Calculated properties

| Formula | Space group | Case | Functional | Remark | Result | lab value |
|---|---|---|---|---|---|---|
| CdZn₃STe₃ | Amm2 | - | r²SCAN | - | orientationally averaged effective hole mass (harmonic average) 0.259 m0; maximum phonon frequency at Γ (simulation cell) 267.1 cm-1 | - |
| MgCd4Te5 | I-4m2 | - | GGA-PBEsol | doubtful | mean electronic dielectric constant ε_∞ 8.320; direction-averaged n(0) 2.885 | - |
| Sc₃C₂ | P3̄m1 | external pressure of 5 GPa | HSE | - | lowest ω_opt(Γ) (< 0 if imaginary) 142.0 cm-1 | - |
| Mo₃ZrSe₈ | P3̄m1 | using the Hf₃ZrSe₈ cell parameters | r²SCAN+rVV10 | - | average nearest-neighbor distance ⟨d_NN⟩ 2.630 Å; mean distance d_avg of the 6 nearest atoms from the Mo site 2.610 Å | - |
| ZnWO4 | P2/c | - | r²SCAN | without LO-TO splitting | maximum zone-center phonon frequency (no LO-TO splitting) 901 cm-1 | highest zone-centre phonon 906 cm⁻¹ (Raman spectroscopy) |
| Zr₂Ti₂PbAs | I4mm | - | MACE-MPA-0 (machine-learned potential) | - | lowest ω_opt(Γ) (< 0 if imaginary) 81.11 cm-1 | - |
| Si₃GeC₄ | P4̄3m | - | GFN1-xTB (tight binding) | - | ΔH_mix relative to SiC (F4̄3m) and GeC (F4̄3m) -58.43 meV per atom | - |
| TlGaAl3As5 | Imm2 | - | r²SCAN | - | conduction-band effective mass 0.08 m0 | - |
| YCoAl₅ | P4/mmm | under uniaxial strain of +3% in the [100] direction | r²SCAN | - | lowest ω_opt(Γ) (< 0 if imaginary) 150.2 cm-1 | - |
| NbV2RuN4 | P3m1 | - | PET-MAD-S 1.6 (machine-learned potential) | - | G_VRH 179.0 GPa; isotropic Young's modulus in the Voigt–Reuss–Hill (VRH) scheme 448.5 GPa; C11 463.6 GPa; C12 198.0 GPa; C13 181.6 GPa; C33 707.1 GPa | - |
| Sc₂TiB₆ | P6/mmm | - | HSE | - | D(E) averaged from about 0.2 eV below to about 0.2 eV above E_F 0.215 states/eV per atom | - |
| CsBa2O6At | R-3 | - | r²SCAN | - | low-frequency dielectric constant 11.5 | - |
| Ba2SrCaTe4 | P2/m | - | WC | - | calculated band gap E_g 1.33 eV | - |
| Zr₃Ga | Pmmn | - | r²SCAN | - | D(E) averaged from about 0.2 eV below to about 0.2 eV above E_F 0.838 states/eV per atom | - |
| NaGaSiO₄ | I4̄ | - | GGA-PBEsol | - | G_VRH 26.85 GPa; isotropic Young's modulus in the Voigt–Reuss–Hill (VRH) scheme 68.82 GPa; C11 95.21 GPa; C12 31.55 GPa; C13 42.11 GPa | - |
| antiperovskite Co₄N | - | under uniaxial strain of -1% in the [111] direction | WC | - | D(E) averaged from about 0.2 eV below to about 0.2 eV above E_F 1.355 states/eV per atom; spin polarisation of the electronic states near the Fermi level -79.62 %; maximum spin magnetic moment on a single atom 1.911 μB | Co4N (Pm-3m): ordered moment 1.75 μB (film, for Co, 17 K, polarised neutron reflectivity at 0.5 T) |
| Ta3Nb2Ag | P4/mmm | - | GGA-PBEsol | - | cell volume per atom 17.5 A^3/atom | - |
| Al₄Te₄BrClI₂ | P1 | - | PET-MAD-S 1.6+D3(BJ) (machine-learned potential) | - | G_VRH 6.64 GPa; isotropic Young's modulus in the Voigt–Reuss–Hill (VRH) scheme 16.82 GPa; maximum phonon frequency at Γ (simulation cell) 512.6 cm-1; ΔH_mix relative to Al₂Te₂ClI (Cm) and Al₂Te₂BrI (Cm) 0.346 meV per atom; Poisson's ratio (Hill) 0.268 | - |
| LT-ZrMo₂O₈ | - | - | r²SCAN+D3(BJ)-ATM | without LO-TO splitting | maximum zone-center phonon frequency (no LO-TO splitting) 1018 cm-1 | - |
| Hg₄Se₃S | Amm2 | external pressure of 3 GPa | GGA-PBEsol | without LO-TO splitting | maximum zone-center phonon frequency (no LO-TO splitting) 270 cm-1 | - |
| HfZr₂Co₆Sn₃ | Immm | - | PET-OMat-S (machine-learned potential) | - | cell volume per atom 15.5 A^3/atom | - |
| SnPbS₄ | P2₁/c | - | rev-vdW-DF2 | doubtful: the gap is so narrow that the bands may be inverted | orientationally averaged effective hole mass (harmonic average) 0.184 m0 | - |
| KHS | I4/m | - | GGA-PBEsol | without LO-TO splitting | maximum zone-center phonon frequency (no LO-TO splitting) 2264 cm-1 | - |
| Ga₂AlNP₂ | Imm2 | external pressure of 8 GPa | r²SCAN | - | longest P–neighbour distance in the first coordination sphere 2.279 Å; volume change -6.101 % | - |